Computed values

Within DFT (PBEsol), a (100) film of SrPtAuSn2 (approximately 9 Å thick, indexed in the unit cell of the ordered structure) is found to have a cell length a of 4.679 angstrom, a b of 10.74 angstrom, a mean nearest-neighbour distance of 2.781 angstrom and an out-of-plane distance between the outermost atoms of 7.971 angstrom. A neutral F interstitial (F_i) in K3NaP2O6F2 [P-3m1, trigonal] (vs. pure elements, 42 atoms/cell) was studied in DFT (PBEsol), where its E_f equals -0.24 eV. Within HSEsol, the (11-20) surface plane of Ca2Cu2AsSb [P-6m2, hexagonal] (4.3 Å slab) (remark: doubtful: this k-mesh is coarse for a metal) is found to have a CBM depth below vacuum of 2.83 eV. A neutral Ni-site vacancy (V_Ni) (5-fold site) in HfNi2Si2 [P4/nmm, tetragonal] (vs. pure elements, 40 atoms/cell) was studied in DFT (PBEsol), where its E_f equals 2.04 eV. Within DFT (r2SCAN), Cl on the S site (Cl_S) (2-fold site) in a sheet of Sn2S3 (1/18 substitution) is found to have a vacuum work function of 4.49 eV. Within DFT (r2SCAN), Li2RhAl [F-43m, cubic] is found to have a cell length a of 5.957 angstrom, a crystal density of 4.518 g/cm³, a mean nearest-neighbour distance of 2.579 angstrom and an average nearest-neighbor distance around Al (CN = 8) of 2.579 angstrom. As measured, Li2RhAl (F-43m) has a = 6.011 Å (diffraction). The (0001) surface of Co [P6/mmm] (8.8 Å film) was studied in optPBE-vdW, where its net magnetization equals 1.67 μ_B/atom. TaNbWSi6 [Fmm2, orthorhombic] was studied in MACE-MPA-0 (machine-learned potential), where its wavenumber of the lowest-lying optical phonon at the Brillouin zone centre (negative if imaginary) equals 117.7 cm⁻¹. Within DFT (PBEsol), RuRh2Pt [I4/mmm, tetragonal] is found to have a volume per atom of 13.8 Å3/atom. Within mBEEF, the (100) surface plane of AuSnBi2 [Pmmn, orthorhombic] (7.8 Å slab) is found to have a theoretical band-gap energy of 0.00 eV. Within DFT (r2SCAN), W substituting for Si in 2H-SiC [P63mc] (1 in 36) is found to have a theoretical width of the largest electronic gap close to EF of 1.238 eV and a theoretical E_gap (HOMO-LUMO) of 0.781 eV. In the lab, undoped SiC (2H, P63mc) shows a band gap of 3.2 eV. Within DFT (r2SCAN), a neutral Pd antisite on the Hf site (Pd_Hf) in Hf3PdNiAuAl3 [P3, trigonal] (27-atom host supercell) is found to have an average outward movement of the atoms coordinating the defect site of -0.024 angstrom and a maximum atomic displacement in the host lattice of 0.249 angstrom. The (110) surface plane of Hf5In [P4/mmm, tetragonal] (8.8 Å slab) was studied in DFT (PBEsol), where its vacuum work function equals 4.02 eV. A neutral P antisite on the Co site (P_Co) in KH2CoPO5 [Pmn2_1, orthorhombic] (40-atom host supercell) was studied in r2SCAN+rVV10, where its total spin magnetic moment of the cell equals 8 Bohr magnetons and its largest single-site spin moment (m_max) equals 2.439 Bohr magnetons. Within DFT (PBEsol), AgZnAsO4 [I-4, tetragonal] is found to have a shear modulus (VRH average) of 15.75 GPa, a Young's modulus (Voigt–Reuss–Hill average) of 42.57 GPa, an elastic constant C11 of 80.01 GPa, an elastic constant C12 of 60.41 GPa and an elastic constant C13 of 39.36 GPa. The (11-20) surface plane of CaHgBr2 [R-3m, rhombohedral] (18.7 Å slab) was studied in HSE12s+SOC (remark: doubtful: the result may owe much to the strain of another method's geometry), where its E_vac − E_VBM equals 4.28 eV. Within PET-OMat-S (machine-learned potential), Ni5O8 [C2/m, monoclinic] (remark: not the ground state) is found to have a shear modulus (VRH average) of 72.62 GPa, a Young's modulus (Voigt–Reuss–Hill average) of 179.4 GPa, a Voigt-Reuss-Hill Poisson ratio ν_VRH of 0.235, a longitudinal wave speed cL in a polycrystal of 6.175 km s⁻¹, a transverse acoustic velocity vT in polycrystalline form of 3.635 km s⁻¹ and a Debye temperature (elastic) of 560.5 K. Within DFT (PBEsol), a (010) film of NbMo4 (film thickness ~9 Å, {110}-oriented with respect to the parent cubic axes, Re in place of the outermost Mo) is found to have a near-Fermi-level density of states (DOS, window half-width ≈ 0.2 eV) of 0.865 states/eV per atom. Within DFT (LDA), Zr2SeS [Pc, monoclinic] (remark: doubtful: it includes the strain energy of another functional's geometry) is found to have an enthalpy of mixing ΔH_mix from the I41md end members ZrS and ZrSe of 25.48 meV atom⁻¹. Within HSE06+D3, a sheet of MgSn3O4 [C2/m, monoclinic] (1 ML) is found to have an energy of cleavage of 0.35 J/m^2. The (110) surface of NaCuC2 [P4/mmm] (15.8 Å film) was studied in hybrid DFT (HSE06), where its theoretical band-gap energy equals 2.39 eV. Ag substituting for Pd in PdSe2O5 [C2/c] (1 in 4) was studied in hybrid DFT (HSE06) (remark: doubtful), where its theoretical width of the largest electronic gap close to EF equals 1.828 eV. The (10-10) surface plane of Ni6Cu3Sn2Sb [P-3m1, trigonal] (7.2 Å slab) was studied in optPBE-vdW (remark: doubtful: it includes the strain energy of another functional's geometry), where its surface energy σ equals 1.29 J/m^2. The (001) surface plane of YbPtGe [Pnma, orthorhombic] (14.9 Å slab) was studied in hybrid DFT (HSE06) (remark: doubtful: it includes the strain energy of another functional's geometry), where its surface energy σ equals 1.22 J/m^2.